With vdW-DF2, we obtain for monoclinic AlI3 [P21/c] a ΔHf of -0.74 eV atom⁻¹. Experimentally, it has a formation enthalpy of -313.8 kJ/mol (298 K).
Calculations on Pb7Bi4Se13 [C2/m] with DFT-HSE06 yield an average volume per atom of 29.6 Å3/atom. In experiments on it, the volume is 28.43 Å³/atom (100 K, diffraction).